{"compound": "Sr3(BO3)As", "space_group": "P63/mmc, No. 194", "method": "DFT (r2SCAN)", "E_form [eV per atom]": -2.60}
{"compound": "orthorhombic tantalum(V) nitride", "expt.": "formation enthalpy = -849.8 kJ/mol (powder, high-temperature oxide melt drop solution calorimetry)", "method": "DFT (r2SCAN)", "E_form [eV per atom]": -1.27}
{"compound": "SmPd2Ga2", "space_group": "I4/mmm, No. 139", "method": "DFT (r2SCAN)", "E_form [eV per atom]": -0.83}
{"compound": "MgGa2SiAs4", "space_group": "I-42m, No. 121", "method": "hybrid DFT (HSE06)", "E_form [eV per atom]": -0.41}
{"compound": "Sr4MnTi3O12", "space_group": "Im-3m", "method": "r2SCAN+U", "E_form [eV per atom]": -3.23}
{"compound": "BaBi2O6", "space_group": "P-31m, No. 162", "method": "PBE0", "E_form [eV per atom]": -1.34}
{"compound": "NaGaTeO5", "space_group": "C2/c, No. 15", "method": "r2SCANh", "E_form [eV per atom]": -1.64}
{"compound": "Tb2Os2Al", "space_group": "Immm", "method": "DFT (r2SCAN)", "E_form [eV per atom]": -0.44}